{"formula": "intermetallic ZrMg2Ga", "sg": "I4/mmm", "xc": "HSEsol", "remark": "without LO-TO splitting", "maximum zone-center phonon frequency (no LO-TO splitting) [cm-1]": 316}
{"formula": "NbAsP", "sg": "C2/m", "case": "+2.4% shear, axes [001] and [010]", "xc": "SevenNet-0 (machine-learned potential)", "remark": "without LO-TO splitting", "maximum zone-center phonon frequency (no LO-TO splitting) [cm-1]": 287}
{"formula": "AlB2-type TiB2", "case": "-2.25% [11-20] uniaxial strain", "xc": "CHGNet 0.3.0 (machine-learned potential)", "remark": "without LO-TO splitting", "maximum zone-center phonon frequency (no LO-TO splitting) [cm-1]": 754}
{"formula": "RbSiH3", "sg": "P2_1/m", "xc": "r2SCAN meta-GGA", "remark": "without LO-TO splitting", "maximum zone-center phonon frequency (no LO-TO splitting) [cm-1]": 1955}
{"formula": "ScPdCuGe2 (scandium palladium copper germanide)", "sg": "I-4m2", "case": "(001) plane strained biaxially by -3.6%, remaining dimensions unchanged", "xc": "r2SCAN meta-GGA", "remark": "without LO-TO splitting", "maximum zone-center phonon frequency (no LO-TO splitting) [cm-1]": 338}
{"formula": "InN", "sg": "F-43m", "case": "-4.5% biaxial strain in the (110) plane", "xc": "vdW-DF3-opt1", "remark": "without LO-TO splitting", "maximum zone-center phonon frequency (no LO-TO splitting) [cm-1]": 490, "lab value": "InN (F-43m): highest zone-centre phonon = 457 cm⁻¹ (film, Raman scattering)"}
{"formula": "BaMgNa2V2O8", "sg": "P-3", "xc": "r²SCAN+D3(BJ)-ATM", "remark": "without LO-TO splitting", "maximum zone-center phonon frequency (no LO-TO splitting) [cm-1]": 917}
{"formula": "intermetallic HfNb2", "sg": "Cmmm", "case": "at the lattice parameters of TaNb2", "xc": "r2SCAN meta-GGA", "remark": "without LO-TO splitting", "maximum zone-center phonon frequency (no LO-TO splitting) [cm-1]": 220}
{"formula": "intermetallic HfAu4", "sg": "I4/m", "xc": "DFT-LDA", "remark": "without LO-TO splitting", "maximum zone-center phonon frequency (no LO-TO splitting) [cm-1]": 163}
{"formula": "ordered BeZn0.5Hg0.5S2", "sg": "P-42m", "case": "(001) plane strained biaxially by +1%", "xc": "PET-OMAD-S (machine-learned potential)", "remark": "without LO-TO splitting", "maximum zone-center phonon frequency (no LO-TO splitting) [cm-1]": 533}
{"formula": "pyroxene-type BiGaO3", "case": "(010) plane strained biaxially by +1.5%", "xc": "r2SCAN meta-GGA", "remark": "without LO-TO splitting", "maximum zone-center phonon frequency (no LO-TO splitting) [cm-1]": 732}
{"formula": "Ba3Ti2S6 (barium titanium sulfide)", "sg": "I4/mmm", "case": "(001) plane strained biaxially by -1%", "xc": "MACE-MPA-0 (machine-learned potential)", "remark": "without LO-TO splitting", "maximum zone-center phonon frequency (no LO-TO splitting) [cm-1]": 315}
{"formula": "D022 TaAl3", "sg": "I4/mmm", "case": "+0.75% shear, axes [100] and [001]", "xc": "DFT (PBEsol)", "remark": "without LO-TO splitting", "maximum zone-center phonon frequency (no LO-TO splitting) [cm-1]": 360}
{"formula": "intermetallic Ba2AuBi", "sg": "Fm-3m", "xc": "HSE06 hybrid DFT", "remark": "without LO-TO splitting", "maximum zone-center phonon frequency (no LO-TO splitting) [cm-1]": 84}
{"formula": "Ba2Sb2Se5", "sg": "P2_1/c", "xc": "r2SCAN meta-GGA", "remark": "without LO-TO splitting", "maximum zone-center phonon frequency (no LO-TO splitting) [cm-1]": 235}
{"formula": "CaGa2S2Se2", "sg": "Cccm", "xc": "r2SCAN meta-GGA", "remark": "without LO-TO splitting", "maximum zone-center phonon frequency (no LO-TO splitting) [cm-1]": 385}
{"formula": "trigonal BaSi2", "sg": "P-3m1", "case": "+0.75% biaxial strain in the (10-10) plane", "xc": "DFT (PBEsol)", "remark": "without LO-TO splitting", "maximum zone-center phonon frequency (no LO-TO splitting) [cm-1]": 414, "lab value": "BaSi2 (orthorhombic, Pnma): highest zone-centre phonon = 486 cm⁻¹ (film, Raman microscopy)"}
{"formula": "Zr4C2SbS", "sg": "P-6m2", "xc": "DFT (PBEsol)", "remark": "without LO-TO splitting", "maximum zone-center phonon frequency (no LO-TO splitting) [cm-1]": 571}
{"formula": "1T-PdSe2", "sg": "P-3m1", "case": "under 4 GPa pressure", "xc": "rVV10", "remark": "without LO-TO splitting", "maximum zone-center phonon frequency (no LO-TO splitting) [cm-1]": 215, "lab value": "PdSe2 (orthorhombic puckered pentagonal layered, Pbca) at ambient pressure: highest zone-centre phonon = 271.5 cm⁻¹ (300 K, Raman)"}
{"formula": "B35 FeGe", "case": "(10-10) plane strained biaxially by +3%", "xc": "DFT (PBEsol)", "remark": "without LO-TO splitting", "maximum zone-center phonon frequency (no LO-TO splitting) [cm-1]": 326, "lab value": "unstrained FeGe (cubic B20, P213): highest zone-centre phonon = 290 cm⁻¹ (single crystal, far-infrared reflectivity)"}
{"formula": "ordered In0.25Ga0.25Al0.5N", "sg": "P-42m", "xc": "DFT (PBEsol)", "remark": "without LO-TO splitting", "maximum zone-center phonon frequency (no LO-TO splitting) [cm-1]": 667}
{"formula": "HfTa3C4 (hafnium tantalum carbide)", "sg": "Cmmm", "xc": "PET-OMat-S (machine-learned potential)", "remark": "without LO-TO splitting", "maximum zone-center phonon frequency (no LO-TO splitting) [cm-1]": 704}
{"formula": "Mn3PdC", "sg": "Pm-3m", "xc": "HSE06 hybrid DFT", "remark": "not the ground state; without LO-TO splitting", "maximum zone-center phonon frequency (no LO-TO splitting) [cm-1]": 586}
{"formula": "TiAl3-type Pd3In", "sg": "I4/mmm", "case": "under 5 GPa pressure", "xc": "vdW-DF2", "remark": "without LO-TO splitting", "maximum zone-center phonon frequency (no LO-TO splitting) [cm-1]": 181}
{"formula": "YBiO4", "sg": "C2/c", "xc": "PET-OMat-S (machine-learned potential)", "remark": "without LO-TO splitting", "maximum zone-center phonon frequency (no LO-TO splitting) [cm-1]": 593}
{"formula": "Mg2IrPtCu4", "sg": "I4/mmm", "xc": "DFT (PBEsol)", "remark": "without LO-TO splitting", "maximum zone-center phonon frequency (no LO-TO splitting) [cm-1]": 336}
{"formula": "ferroelectric orthorhombic HfO2", "case": "under 2.5 GPa pressure", "xc": "r2SCAN meta-GGA", "remark": "without LO-TO splitting", "maximum zone-center phonon frequency (no LO-TO splitting) [cm-1]": 760, "lab value": "HfO2 (P21/c) at ambient pressure: highest zone-centre phonon = 773 cm⁻¹ (Raman scattering)"}
{"formula": "RbKTe", "sg": "P4/nmm", "xc": "PET-OMat-S (machine-learned potential)", "remark": "without LO-TO splitting", "maximum zone-center phonon frequency (no LO-TO splitting) [cm-1]": 133}
{"formula": "GeF4", "sg": "I-43m", "xc": "r²SCAN+D3(BJ)", "remark": "without LO-TO splitting", "maximum zone-center phonon frequency (no LO-TO splitting) [cm-1]": 753}
{"formula": "B2Al4AsSb5", "sg": "P3m1", "xc": "PET-OMat-S (machine-learned potential)", "remark": "without LO-TO splitting", "maximum zone-center phonon frequency (no LO-TO splitting) [cm-1]": 532}
{"formula": "rutile TiO2", "sg": "P4_2/mnm", "xc": "MACE-MPA-0 (machine-learned potential)", "remark": "without LO-TO splitting", "maximum zone-center phonon frequency (no LO-TO splitting) [cm-1]": 761, "lab value": "highest zone-centre phonon = 826 cm⁻¹ (rutile, single crystal, B2g mode)"}
{"formula": "Ga2Al3P4As", "sg": "Imm2", "case": "+2.4% biaxial strain in the (010) plane", "xc": "DFT (PBEsol)", "remark": "without LO-TO splitting", "maximum zone-center phonon frequency (no LO-TO splitting) [cm-1]": 444}